Calculated properties

the CaCl2 (110) surface (space group Fm-3m, No. 225) (9.4 Å thick layer) was studied in LDA, where its surface energy γ equals 0.41 J m-2.
Within PET-OMat-S+D3(BJ) (machine-learned potential), BiSbSe3 (space group R3m) is found to have a bulk modulus K of 39 GPa.
Within revPBE, the wurtzite AlAs (10-10) surface (14.0 Å thick layer) is found to have an ionization energy of 5.09 eV. Experiment gives AlAs (F-43m) an ionisation energy of 6 eV.
the AsFe2Ni2P (11-20) surface (space group R-3m, No. 166) (7.4 Å thick layer) was studied in PBEsol, where its DOS within ~0.2 eV of EF equals 0.670 states/eV per atom, its spin polarisation of the electronic states near the Fermi level equals -36.22 % and its highest spin magnetic moment among all atomic sites equals 2.290 Bohr magnetons.
Within PBE+rVV10L, AlO6Sc3 (space group R3, No. 146) is found to have a theoretical energy gap of 4.33 eV.
Neutral interstitial C (C_i) in Ag3Zn (space group P63/mmc, No. 194) (24-atom supercell, Zn-rich conditions) was studied in r²SCAN+D3(BJ) (remark: doubtful: it includes the strain energy of another functional's geometry), where its formation enthalpy equals 3.04 eV.
A (010) film of TiIrSi2 (about 9 Å thick (on the ordered crystal's own axes)) was studied in r2SCAN, where its DOS within ~0.2 eV of EF equals 0.619 states/eV per atom.
O4RuTa (space group Cmmm, No. 65) was studied in LDA, where its volume equals 10.8 Å^3/atom.
A neutral Nb antisite on the vanadium site (Nb_V) in CN2Nb2V (space group I4/mmm, No. 139) (30-atom simulation cell) was studied in PBEsol, where its DOS within ~0.4 eV of EF equals 0.512 states/eV per atom.
Within r2SCAN, the C2NZr3 (10-10) surface (space group P-31m, No. 162) (9.7 Å thick layer) is found to have a work function φ of 3.34 eV.
YTaSi2 (space group Pmc21) was studied in RPBE (remark: doubtful: it includes the strain energy of another functional's geometry), where its formation energy per atom equals -0.48 eV atom⁻¹.
Within PBE, InSb7 (space group Im-3m) is found to have a density of 7.355 g/cm3, a mean nearest-neighbour distance of 3.285 Å, a lattice constant a of 7.587 Å, a mean In–neighbor distance (10 nearest neighbors) of 3.387 Å and a mean Sb–neighbor distance (10 nearest neighbors) of 3.387 Å.
Within PBEsol, Sc2Si3Y2 (space group P-6m2, No. 187) is found to have a lattice constant a of 4.714 Å and a length of lattice vector c of 8.942 Å.
Within SCAN, the InSe (010) surface (space group Pnnm, No. 58) (22.2 Å thick layer) (remark: doubtful: it includes the strain energy of another functional's geometry) is found to have a surface energy γ of 0.79 J m-2.
Within PBEsol+D3, brucite (H2MgO2) is found to have an electron band mass of 0.41 m_0.
Within PBE, AlInN3Y (space group Cm, No. 8) is found to have a volume of 14.6 Å^3/atom.
Neutral interstitial O (O_i) in Ru (36-site supercell, all Δμ = 0 relative to the elemental phases) was studied in PBE, where its formation enthalpy equals 2.09 eV.
Within PBEsol, a substitutional Si impurity at the C site (Si_C) in CGeTi2 MAX phase (doped with 12.5% silicon) is found to have a DOS within ~0.4 eV of EF of 0.409 states/eV per atom.
A neutral Ga-on-Se antisite (3-fold site) in GaTa4Se8 (space group F-43m) (26-atom cell, from the pure elements) was studied in PBE (remark: doubtful: it includes the strain energy of another functional's geometry), where its formation enthalpy equals 2.69 eV.
Al4Sr (space group I4/mmm, No. 139) was studied in SCAN, where its DOS within ~0.4 eV of EF equals 0.251 states/eV per atom.
Within PBEsol, SnC (space group P3m1) is found to have a DOS within ~0.4 eV of EF of 0.112 states/eV per atom.
Al4OsRu (space group C2/m, No. 12) was studied in PBEsol (remark: doubtful: the gap is so narrow that the bands may be crossed or inverted), where its theoretical minimum direct band gap equals 0.403 eV.
Within PBE, CaO is found to have a volume of 14.1 Å^3/atom. As measured, it has a volume of 13.94 Å³/atom (298 K, diffraction).
Within r²SCAN+SOC, AsGaInSb (space group R3m, No. 160) is found to have a DOS within ~0.2 eV of EF of 0.057 states/eV per atom.
Within LDA, a slab model of the (110) surface of InN3ScY (~10 Å thick) is found to have an ionization energy of 4.08 eV.
Within PET-OMat-S (machine-learned potential), the GaInO4Zn (11-20) surface (space group R3m, No. 160) (8.3 Å thick layer) is found to have a surface energy γ of 0.99 J m-2.
Within PBE, a substitutional P impurity at the N site (P_N) (next to 3 Ta and 3 W) in CN2TaW2 (space group Cm, No. 8) (doped with 8.33% phosphorus) is found to have a lattice constant a of 7.698 Å, a length of lattice vector b of 2.947 Å, a length of lattice vector c of 5.870 Å, a mean dopant–neighbour distance over the 6 closest atoms of 2.335 Å and a ΔV/V (per-atom volumes) of 2.545 %.
L12 Fe3Ni was studied in WC, where its DOS within ~0.2 eV of EF equals 1.372 states/eV per atom, its mean Fermi velocity ⟨vF⟩ equals 2.561 10⁵ m/s, its spin polarisation of the electronic states near the Fermi level equals -5.39 % and its highest spin magnetic moment among all atomic sites equals 2.169 Bohr magnetons.
A neutral vacancy on the Sn sublattice (V_Sn) in α-PbO2-type O2Sn (48-atom supercell, O-rich conditions) was studied in r2SCAN (remark: doubtful), where its formation enthalpy equals 7.29 eV.
Within LDA, neutral interstitial F (F_i) in AlN2Sc (space group R3m, No. 160) (28-site supercell, all Δμ = 0 relative to the elemental phases) is found to have a formation enthalpy of -1.55 eV.
Within PBE, neutral interstitial B (B_i) in MoP (space group P3m1, No. 156) (36-atom simulation cell) is found to have a maximum change in position of a host atom of 0.129 Å.
Within PBE, Al5As4P (space group R3m, No. 160) is found to have a theoretical largest gap near EF of 1.415 eV and a theoretical E_LUMO − E_HOMO of 1.415 eV.